First-principles data

| formula | symmetry | case | functional | remark | result | measured |
|---|---|---|---|---|---|---|
| silver sulfide AgS2 | Cc, #9 | neutral Ag antisite on the S site (AgS) (site 4 of 4), 36-atom cell, S-rich | vdW-DF2 | doubtful: it includes the strain energy of another functional's geometry | formation enthalpy 1.26 eV | - |
| Ba2Ca7 intermetallic | P-31m, #162 | - | r2SCAN+D3(BJ) | doubtful: it includes the strain energy of another functional's geometry | formation enthalpy 0.04 eV atom⁻¹ | - |
| α-UO3 | P-3m1, #164 | - | LDA+U | - | computed largest energy gap near the Fermi level 2.042 eV; computed highest occupied to lowest unoccupied eigenvalue gap 2.042 eV | UO3 (P-3m1): band gap = 2.26 eV (film, UV-vis spectroscopy) |
| Zr5S2 | P-1 | neutral H interstitial, 28-atom cell | HSE12s | - | electronic density of states near the Fermi level (within about 0.4 eV) 0.519 states/eV per atom | - |
| Rh4CuZnGa2 | P4/mmm | neutral Zn-on-Rh antisite, 32-atom cell | DFT-PBEsol | - | electronic density of states near the Fermi level (within about 0.4 eV) 0.511 states/eV per atom | - |
| SnGe3 | Cmcm | - | hybrid DFT (HSE06) | - | electronic density of states near the Fermi level (within about 0.4 eV) 0.023 states/eV per atom | - |
| ScNi3Ga2 intermetallic | P6_3/mmc, #194 | - | DFT-PBEsol | - | electronic density of states near the Fermi level (within about 0.4 eV) 0.505 states/eV per atom; G_VRH 69.77 GPa; Young's modulus (Voigt–Reuss–Hill average) 181.2 GPa; elastic stiffness c11 269.3 GPa; elastic stiffness c12 122.9 GPa; elastic stiffness c13 92.54 GPa | - |
| GdSc3Cu16Ga4 | P-43m | - | PET-OMat-S (machine-learned potential) | - | formation enthalpy -0.25 eV atom⁻¹ | - |
| zirconium titanium tantalum nitride Zr5TiTa2N2 | I4/mmm, #139 | - | SevenNet-l3i5 (machine-learned potential) | - | θD from the mean sound velocity 263.1 K | - |
| half-Heusler BiPdDy | - | Ag dopant on a Pd site (AgPd), 1 in 8 | hybrid DFT (HSE06) | doubtful: the cells may be in different spin or electronic states, so their differences needn't come from the stated change | electronic density of states near the Fermi level (within about 0.4 eV) 0.493 states/eV per atom; spin polarization ratio near the Fermi energy -85.10 %; total magnetic moment per cell 38.46 μB; maximum site-projected spin moment 5.041 μB | - |
| titanium tantalum silicide TiTaSi | P4/nmm, #129 | (100) surface plane, 10.7 Å film | hybrid DFT (HSE06) | - | computed band gap Eg 0.00 eV | - |
| magnesium chromium fluoride MgCrF6 | P312, #149 | neutral Cr self-interstitial (Cr_i), 24-atom cell | hybrid DFT (HSE06) | - | computed largest energy gap near the Fermi level 4.392 eV; computed highest occupied to lowest unoccupied eigenvalue gap 4.392 eV; total magnetic moment per cell 12 μB; maximum site-projected spin moment 2.594 μB | - |